r2SCAN+D3 run on h-MnHoO3 finished: a-axis length = 6.062 Å, c = 11.393 Å; vs experiment: a = 6.136, c = 11.42 Å (hexagonal)
SCAN run on B2 GaRh [Pm-3m] finished: a-axis length = 2.989 Å; vs experiment: a = 3.006 Å (B2)
GGA-PBEsol run on δ′-Al3Li finished: a-axis length = 4.001 Å; vs experiment: a = 4.01 Å (δ' (L12))
revTPSS run on palmierite-type Sr3P2O8 finished: a-axis length = 5.393 Å, c = 19.865 Å; vs experiment: a = 5.39, c = 19.79 Å
r2SCAN0 run on NiBaF4 [Cmc21] finished: a-axis length = 4.141 Å, b = 14.427 Å, c = 5.781 Å; vs experiment: a = 4.14 Å (on the paper's own axes)
AM05 run on FePS3 [C2/m] (remark: it relaxed far from the starting structure) finished: a-axis length = 5.809 Å, b = 10.093 Å, c = 10.350 Å, angle β between lattice vectors a and c = 101.69 degrees; vs experiment: a = 5.947, b = 10.3, c = 6.722 Å (monoclinic C2/m layered, diffraction, on the paper's own axes)
B3LYP run on LiNiPO4 [Pnma] finished: a-axis length = 10.140 Å, b = 5.911 Å, c = 4.711 Å; vs experiment: a = 10.02 Å (olivine, orthorhombic Pnma, Pnma setting, on the paper's own axes)
vdW-DF3-opt2 run on Mn2Mo3O8 [P63mc] finished: a-axis length = 5.793 Å, c = 10.113 Å; vs experiment: a = 5.801, c = 10.273 Å (298 K, X-ray powder diffraction)
r2SCAN meta-GGA run on CdSb [Pbca] finished: a-axis length = 6.560 Å, b = 8.311 Å, c = 8.646 Å; vs experiment: a = 6.47 Å (300 K, on the paper's own axes)
BEEF-vdW run on zinc-blende HgSe [F-43m] finished: a-axis length = 6.340 Å; vs experiment: a = 6.07 Å (zinc blende, 300 K)
PBE+D3 run on KOH [P21/c] finished: a-axis length = 5.599 Å, b = 3.945 Å, c = 7.890 Å, angle β between lattice vectors a and c = 110.96 degrees; vs experiment: a = 5.947 Å (77 K, neutron powder diffraction, on the paper's own axes)
optB86b-vdW run on CrB-type NbB finished: a-axis length = 3.297 Å, b = 8.731 Å, c = 3.165 Å; vs experiment: a = 3.296, b = 8.722, c = 3.165 Å (polycrystal, 295 K, powder X-ray diffraction, on the paper's own axes)
vdW-DF2 run on AgCs2SbCl6 double perovskite finished: a-axis length = 11.007 Å; vs experiment: a = 10.664 Å (single crystal, 213 K, single-crystal X-ray diffraction)
OFR2 run on chalcopyrite AlAgSe2 finished: a-axis length = 5.936 Å, c = 10.938 Å; vs experiment: a = 5.968, c = 10.77 Å (chalcopyrite, 298 K)
r2SCANh run on VHoO4 [I41/amd] finished: a-axis length = 7.072 Å, c = 6.236 Å; vs experiment: a = 7.121, c = 6.293 Å (diffraction)
GGA-PBE run on VCl3 [R-3] finished: a-axis length = 6.247 Å, c = 20.114 Å; vs experiment: a = 6.045 Å (FeCl3 type, X-ray powder diffraction)
DFT-LDA run on hexagonal Ce2O3 finished: a-axis length = 3.762 Å, c = 5.872 Å; vs experiment: a = 3.88, c = 6.06 Å (D5_2 type, trigonal)
r2SCAN meta-GGA run on monoclinic ZrLi2O3 [C2/c] finished: a-axis length = 5.371 Å, b = 9.034 Å, c = 5.397 Å, angle β between lattice vectors a and c = 112.03 degrees; vs experiment: a = 5.427, b = 9.031, c = 5.423 Å (powder X-ray diffraction, on the paper's own axes)
AM05 run on Cs2SnI6 [Fm-3m] finished: a-axis length = 11.935 Å; vs experiment: a = 11.653 Å (powder, diffraction)
revPBE+D3 run on AlYO3 perovskite finished: a-axis length = 5.337 Å, b = 7.389 Å, c = 5.180 Å; vs experiment: a = 3.68 Å (perovskite, cubic or pseudocubic cell, on the paper's own axes)
BLYP run on GdSi [Pnma] finished: a-axis length = 8.169 Å, b = 3.922 Å, c = 5.848 Å; vs experiment: a = 7.973, b = 3.858, c = 5.753 Å (diffraction, on the paper's own axes)
GGA-PBE run on diamond (C) finished: a-axis length = 3.571 Å; vs experiment: a = 3.567 Å (diamond, 298 K, recovered after high-pressure laser heating, powder XRD)
HSEsol run on α-Sn2Hg3K2S8 finished: a-axis length = 19.574 Å, b = 9.826 Å, c = 8.535 Å; vs experiment: a = 19.563, b = 9.853, c = 8.467 Å (293 K, diffraction, on the paper's own axes)
revPBE+D3 run on InYBa2Te5 [Cmc21] finished: a-axis length = 4.505 Å, b = 19.883 Å, c = 13.998 Å; vs experiment: a = 4.514, b = 20.087, c = 14.093 Å (153 K, X-ray diffraction, on the paper's own axes)
DFT-LDA run on β-FeNaO2 finished: a-axis length = 5.555 Å, b = 6.846 Å, c = 5.297 Å; vs experiment: a = 5.672, b = 7.136, c = 5.377 Å (diffraction, on the paper's own axes)
HSE06+D3 run on ScGdS3 [Pnma] finished: a-axis length = 6.993 Å, b = 9.348 Å, c = 6.282 Å; vs experiment: a = 7.036, b = 9.457, c = 6.383 Å (diffraction, on the paper's own axes)
HSE06+D3 run on CdI2-type VCl2 [P-3m1] finished: a-axis length = 3.543 Å, c = 5.687 Å; vs experiment: a = 3.601, c = 5.835 Å (CdI2 type)
PBE+D3 run on cubic Laves phase Al2Ce finished: a-axis length = 7.847 Å; vs experiment: a = 8.06 Å (C15 (Cu2Mg type), diffraction)
GGA-PBE run on ZnSb2O6 [P42/mnm] finished: a-axis length = 4.757 Å, c = 9.424 Å; vs experiment: a = 4.67, c = 9.26 Å (trirutile)
r2SCAN+D4 run on α-Ti3SiC2 finished: a-axis length = 3.060 Å, c = 17.638 Å; vs experiment: a = 3.067, c = 17.671 Å (312 MAX phase)
BEEF-vdW run on ScAlO3 perovskite [Pnma] finished: a-axis length = 5.257 Å, b = 7.328 Å, c = 4.978 Å; vs experiment: a = 5.232, b = 7.204, c = 4.937 Å (diffraction, on the paper's own axes)
rev-vdW-DF2 run on AuTeI [P21/c] finished: a-axis length = 7.190 Å, b = 7.672 Å, c = 7.404 Å, angle β between lattice vectors a and c = 105.64 degrees; vs experiment: a = 7.313, b = 7.624, c = 7.255 Å (crystal structure determination, on the paper's own axes)